DFT results

When zinc-blende tin carbide is calculated with DFT-PBE, the atomic volume is 16.4 Å^3/atom. When Hg2GeSe4 (space group C2) is calculated with DFT-PBE, the atomic volume is 28.2 Å^3/atom. Measurements on Hg2GeSe4 (I-4) find a volume of 25.87 Å³/atom (150 K, diffraction). When orthorhombic SnSiO4 (space group Cmmm) is calculated with DFT-PBEsol, the atomic volume is 10.0 Å^3/atom. We ran DFT-PBEsol on monoclinic indium gallium arsenide (In2GaAs3) (space group Cm) and found that its atomic volume is 26.2 Å^3/atom. When In4As3Sb (space group I-42m) is calculated with MACE-MPA-0 (machine-learned potential), the atomic volume is 31.3 Å^3/atom. When trirutile magnesium tantalate is calculated with PET-OMat-S (machine-learned potential), the atomic volume is 11.7 Å^3/atom. In the lab, it shows a volume of 11.38 Å³/atom (diffraction). We ran vdW-DF-C09 on cubic Al3BP4 (space group P-43m) and found that its atomic volume is 18.4 Å^3/atom. When MnP-type MoAs (space group Pnma) is calculated with SevenNet-l3i5 (machine-learned potential), the atomic volume is 16.5 Å^3/atom. When KNbO3 (space group Pm-3m) is calculated with DFT-PBE, the atomic volume is 13.0 Å^3/atom. As measured, KNbO3 (P4mm) has a volume of 12.98 Å³/atom (diffraction). When tetragonal W3TaCN3 (space group P4mm) is calculated with PET-OMAD-S (machine-learned potential) (remark: doubtful: it relaxed to a cell whose proportions differ from the given one's by over 8%), the atomic volume is 10.5 Å^3/atom. When hcp Ni (space group P63/mmc) is calculated with DFT (LDA), the atomic volume is 10.1 Å^3/atom. Experimentally, Ni (Fm-3m) has a volume of 10.94 Å³/atom (diffraction). We ran optB88-vdW on orthorhombic Ti2CTeSe (space group Cmcm) and found that its atomic volume is 22.0 Å^3/atom.